Calculated properties

- Ga4N3P (Pm): r2SCAN meta-GGA (remark: without LO-TO splitting) highest zone-center phonon frequency 634 cm⁻¹
- SnPb2Se3 (P-3m1, #164): HSE06 hybrid DFT (remark: without LO-TO splitting) highest zone-center phonon frequency 156 cm⁻¹
- ZrNbCGe (P-3m1, #164): GGA-PBEsol (remark: without LO-TO splitting) highest zone-center phonon frequency 623 cm⁻¹
- CdS (R3m), +0.75% biaxial strain in the (0001) plane: Stillinger-Weber (force field) (remark: without LO-TO splitting) highest zone-center phonon frequency 379 cm⁻¹ [experiment: CdS (F-43m): highest zone-centre phonon 246 cm⁻¹ (film, 4.1 nm, 100 K, in situ resonant Raman)]